First-principles data

formula; symmetry; system; theory; remark; result; experiment
trigonal Ga₅In₃Se₅Te₃; P3m1; -; DFT-LDA; doubtful: it includes the strain energy of another functional's geometry; formation energy -0.40 eV/atom; -
monoclinic MnS₂Se₂Ti₂; C2/m; -; revPBE; -; net magnetic moment 0.48 μB/atom; -
trigonal O₈Si₃Ti; P3; at 1.5 gigapascals; r2SCAN meta-GGA; -; "lattice constant a 5.063 Å; lattice constant c 8.889 Å; density 2.189 g/cm³; mean distance to the nearest neighbour 1.625 Å; mean distance from the Ti site to its 4 nearest neighbours 1.801 Å"; -
HfSTe; -; ultrathin sheet, under an in-plane biaxial strain of +0.5%; MS2; -; "energy relative to the unstrained cell 0.025 meV/atom; mean in-plane stress, positive in tension 0.354 N/m"; -
orthorhombic Al₈Cu₂IrNi₅; Cmmm; -; SevenNet-l3i5 (machine-learned potential); -; formation energy -0.60 eV/atom; -
trigonal MoS₂Se₂W; P3m1; under uniaxial strain of +1% in the [112̄0] direction; DFT (PBEsol); -; computed smallest direct gap 1.415 eV; MoS2Se2W (alloy, P63/mmc): optical gap 1.74 eV (nanostructure, UV-Vis absorbance)
SiC; P-6m2; +3.6% biaxial strain in the (0001) plane; DFT-LDA; without LO-TO splitting; highest zone-center phonon frequency 893 cm-1; unstrained SiC (3C (zinc blende), F-43m): highest zone-centre phonon 797.5 cm⁻¹ (292 K, FTIR reflectance)
antiperovskite CGaMn₃; -; (111)-layered antiferromagnetic order; DFT (PBEsol); -; computed band gap 0.00 eV; -
tetragonal CuW; P4/mmm; (001) plane strained biaxially by -1%; PET-OMAD-S (machine-learned potential); without LO-TO splitting; highest zone-center phonon frequency 234 cm-1; -
Ni3AgCu2Sn2; Cmmm; -; DFT-LDA; -; density of states within about 0.4 eV of the Fermi level 0.510 states/eV per atom; -
half-Heusler FeSbTa; F4̄3m; -; DFT-LDA; -; "elastic constant C44 82.29 GPa; Poisson's ratio (Hill average) 0.291; longitudinal speed of sound in a polycrystal 5.308 km/s; transverse speed of sound in a polycrystal 2.883 km/s; elastic Debye temperature 374.6 K"; -
Co6Cu; R-3m; +2% biaxial strain in the (0001) plane; CHGNet 0.3.0 (machine-learned potential); -; volume 11.3 Å³/atom; -
trigonal Al₄As₅Ga₂N; P3m1; -; DFT (PBEsol); -; "lattice constant a 3.893 Å; lattice constant c 19.07 Å; density 4.220 g/cm³; mean distance to the nearest neighbour 2.316 Å"; -
monoclinic Ge₂Ni₃PdSi₂; Pm; (001) plane strained biaxially by -1%; DFT (PBE); -; volume 13.6 Å³/atom; -
cubic GaLa₂S₆Ti; Fm3̄m; -; DFT (PBEsol); -; formation energy -1.36 eV/atom; -
beta-cristobalite O₂Si; I4̄2d; (001) plane strained biaxially by -0.5%; DFT (PBE); -; "lattice constant a 5.016 Å; lattice constant c 7.398 Å; density 2.144 g/cm³; mean distance to the nearest neighbour 1.626 Å; shortest distance from Si to its first shell of neighbours 1.626 Å; longest distance from Si to its first shell of neighbours 1.626 Å"; "unstrained O2Si (amorphous, fused quartz glass): density 2.2 g/cm³ (293 K); unstrained O2Si (β-cristobalite, I-42d): a = 5.07, c = 7.17 Å"